Simulation summary

As measured, Ga2S5Sn2 (Pna21) has a volume of 23.33 Å³/atom (diffraction). r2SCAN meta-GGA predicts that orthorhombic Ga₂S₅Sn₂ (space group Pna2₁) has a volume of 24 Å³ per atom. r2SCAN meta-GGA predicts that the (1 0 2) surface of monoclinic HfO₄Zr (space group P2₁) has an adsorption energy E_ads of NH₃ on a surface metal or metalloid cation of -1.50 eV. r2SCAN+rVV10 predicts that the (0 0 1) surface of orthorhombic B₂HfNb (space group Amm2) has a surface energy γ of 2.9 J m⁻². HSE06 hybrid DFT predicts that tetragonal AgCuHgSnTe₄ (space group I4̄) has a computed E_g (direct) of 0.28 eV and a computed band gap in the presence of spin-orbit coupling of 0.00 eV. r2SCAN meta-GGA predicts that hexagonal As₄LaPd₆ (space group P6̄m2) has an E_form of -0.6 eV/atom. r2SCAN+rVV10 gives tetragonal CuInSe₄Zn₂ (space group I4̄2m) (face: (0 0 1)) a surface energy of the most stable (001) termination of 0.64 J m⁻². r2SCAN+rVV10 gives rhombohedral Bi₂MgTe₄ (space group R3̄m) an E_form of -0.5 eV/atom. r2SCAN meta-GGA gives trigonal AsHgO₃ (space group P3̄1m) an E_form of -1.1 eV/atom.